Simulation summary

DFT-HSE06 gives zinc-blende ScN (F-43m) a calculated energy band gap of 3.62 eV. As measured, ScN (rock salt, Fm-3m) has a band gap of 1.2 eV (ARPES).
WC predicts that Ga$_{4}$P$_{3}$Sb (No. 38) (+1.5% uniaxial strain along [100]) has a calculated energy band gap of 0.00 eV.